Ta3VSe8, sheet by GGA-PBEsol (remark: doubtful) => largest spin moment on one atom 0.557 μB
bismuth chromite (space group R32), -2% axial strain in the [0001] direction by GGA-PBEsol => largest spin moment on one atom 2.368 μB, energy relative to the unstrained cell 0.961 meV/atom, uniaxial stress, positive in tension -1.178 GPa; vs expt.: unstrained BiCrO3 (monoclinic distorted perovskite, C2/c): ordered moment 2.55 μB (powder, for Cr, neutron diffraction)
VRb$_{2}$Ge$_{3}$O$_{9}$ (space group P6$_{3}$/m) by r²SCAN => largest spin moment on one atom 0.980 μB
VTiO$_{4}$ (space group Cmmm), under biaxial strain of +1.6% in the (100) plane, other dimensions fixed by PBE+U => largest spin moment on one atom 0.990 μB
Cr$_{3}$ZrN$_{4}$ (space group Cmmm) by GGA-PBEsol (remark: not the ground state) => largest spin moment on one atom 2.693 μB
MnMgF$_{4}$ (space group Cmmm), +3% axial strain in the [010] direction by LAK => largest spin moment on one atom 4.633 μB
rhombohedral BiFeO3 (space group R3c) by GGA-PBEsol => largest spin moment on one atom 3.389 μB; vs expt.: ordered moment 3.9 μB (for Fe, give or take 0.2, including the spin that spreads onto neighbouring oxygen, at 5 K, by inelastic neutron scattering, on a single crystal)
iron orthoniobate (space group Cmmm) by GGA-PBE (remark: not the ground state) => largest spin moment on one atom 4.534 μB
sodium ferrite (space group C2/m) by AM05 => largest spin moment on one atom 3.778 μB; vs expt.: NaFeO2 (β, Pna21): ordered moment 4.2 μB (for Fe, 290 K)
FeBe$_{3}$NaF$_{9}$ (space group P$\bar{6}$c2) by r²SCAN => largest spin moment on one atom 3.730 μB
rock-salt neodymium monoxide by rSCAN => largest spin moment on one atom 3.015 μB
manganese(II) sulfide (space group P6$_{3}$/mmc) by r²SCAN => largest spin moment on one atom 4.231 μB; vs expt.: MnS (α, Fm-3m): ordered moment 5 μB (for Mn, low temperature, neutron diffraction)
chromium(III) oxide (space group R$\bar{3}$c) by GGA-PBEsol (remark: doubtful) => largest spin moment on one atom 2.413 μB; vs expt.: ordered moment 2.8 μB (for Cr, 4.2 K)
Ni$_{4}$CoLi$_{3}$O$_{8}$ (space group C2/m) by r²SCAN => largest spin moment on one atom 1.530 μB
SnCe$_{2}$S$_{5}$ (space group Pbam) by GGA-PBE => largest spin moment on one atom 0.690 μB; vs expt.: ordered moment 1.15 μB (for Ce, in the basal plane, 1.8 K, SQUID magnetometry)
GdPdGa (space group Pbcm) by PBE+U => largest spin moment on one atom 6.960 μB
EuB$_{2}$S$_{4}$ (space group P2$_{1}$/c) by PBE+U => largest spin moment on one atom 6.740 μB
Ta3Fe2IrC (space group Fd-3m) by GGA-PBE => largest spin moment on one atom 0.000 μB
NiRuBa$_{3}$O$_{7}$ (space group I4mm) by PBE+U => largest spin moment on one atom 1.580 μB
Ti6Co7Al16 (space group Fm-3m) by GGA-PBE => largest spin moment on one atom 0.000 μB
scacchite (MnCl2) (space group R-3m) by PBE+D2 (remark: not the ground state) => largest spin moment on one atom 4.369 μB
Fe2TiO4 (space group Fd-3m) by GGA-PBEsol => largest spin moment on one atom 3.551 μB; vs expt.: Fe2TiO4 (phase not stated): ordered moment 4.2 μB (for Fe, 4.2 K)
HgMnBa$_{2}$S$_{4}$ (space group P4/mmm), AFM stacking of FM (001) layers by HSE03 => largest spin moment on one atom 4.213 μB
Sc4FeAu9Si7 (space group P-6) by GGA-PBE => largest spin moment on one atom 3.200 μB